Computed values

Crystal, Symmetry, System, observed, Theory, Remark, Result
Ga2SrAs2, P21/c, -, -, PBE0@PBE, -, calculated smallest direct gap 2.539 eV
MoW2O9, Cmmm, +3.6% biaxial strain in the (001) plane, -, PBEsol, doubtful: the gap is so narrow that the bands may be inverted, hole mass (harmonic mean over directions) 1.934 m_e
Pb3Se2Te, C2/c, -, -, PBE, -, volume 31.7 Å³/atom
NbP, I41md, -, "C44 = 109 GPa (tetragonal non-centrosymmetric, single crystal, 77 K, ultrasound pulse-echo)", LDA, -, elastic constant C44 103.3 GPa; Poisson's ratio (Hill average) 0.270; longitudinal speed of sound in a polycrystal 7.343 km/s; transverse speed of sound in a polycrystal 4.124 km/s; elastic Debye temperature 550.2 K
SrCaAsI, Pmm2, +0.5% biaxial strain in the (001) plane, -, LAK, -, hole mass (harmonic mean over directions) 0.918 m_e
cubic ReO3, -, -1% uniaxial strain along [001], -, r2SCAN, -, "mean Fermi velocity 8.848 10⁵ m/s; energy relative to the unstrained cell 2.895 meV/atom; uniaxial stress, positive in tension -6.685 GPa"
Hf2AlLiO6, Pmm2, -, -, MACE-MPA-0 (machine-learned potential), without LO-TO splitting, highest zone-center phonon frequency 824 cm-1
Sn3Sb, Pmmm, -, -, r2SCAN, -, density of states within about 0.2 eV of the Fermi level 0.526 states/eV per atom